Calculated properties

crystal & symmetry & case & experiment & theory & result \\
\hline
CaZnO2 & P3121 & Ag substituting for Zn, 1 in 9 & - & B3LYP & calculated largest gap near E$_{F}$ 2.100 eV; calculated gap between the highest occupied and lowest unoccupied levels 1.826 eV; net magnetic moment of the simulation cell (spin only) 1 μB; largest local magnetic moment (spin contribution) 0.330 μB \\
Hf4MoIr3 & Fmmm & - & - & SG4 & density of electronic states g(E) within roughly 0.4 eV on either side of the Fermi level 0.439 states/eV per atom \\
AuPd$_{2}$Pt & #166 & (11-20) surface plane, slab thickness = 11.1 Å & - & HSE12s & electron work function 4.90 eV \\
triiron silicide (Fe$_{3}$Si) & #225 & - & volume 11.24 Å³/atom (diffraction) & PBEsol & V/N 10.6 A^3/atom \\
AuPt$_{3}$Zn$_{4}$ & #123 & (1 1 0) surface plane, slab thickness = 6.0 Å & - & SevenNet-l3i5 (machine-learned potential) & specific surface energy 1.44 J/m² \\
rhombohedral BaBiO3 & R-3 & Zr substituting for Ba, 1 in 8 & - & r2SCAN+SOC & substitution energy E$_{sub}$ -1.49 eV \\
Li$_{2}$O$_{4}$RhSc & #10 & substitutional Co on the Li site ($\mathrm{Co_{Li}}$) (site 2 of 2), 1 out of 8 & - & HSE06 & calculated largest gap near E$_{F}$ 0.669 eV; calculated gap between the highest occupied and lowest unoccupied levels 0.669 eV; net magnetic moment of the simulation cell (spin only) 2 μB; largest local magnetic moment (spin contribution) 1.960 μB \\
Ag$_{2}$HfZr & - & (110) slab, about 7 Å thick, with titanium in place of the outermost zirconium & - & HSE06 & magnetic moment 0.34 μ_B/atom \\
V2WCr3 & Cmmm & - & - & r2SCAN & formation enthalpy 0.06 eV/atom \\
Cs$_{3}$F$_{2}$H$_{4}$K$_{3}$ & #5 & - & - & PET-MAD-S 1.6 (machine-learned potential) & V/N 25.7 A^3/atom \\
AlNbCN & P3m1 & neutral Nb vacancy (next to 4 C), 36-atom cell, from the pure elements & - & r2SCAN & energy of formation 6.17 eV \\
In$_{4}$SSe$_{3}$ & #6 & two-dimensional (2D) nanosheet, 2-layer & - & HSE06+D3 & calculated minimum direct band gap 1.957 eV \\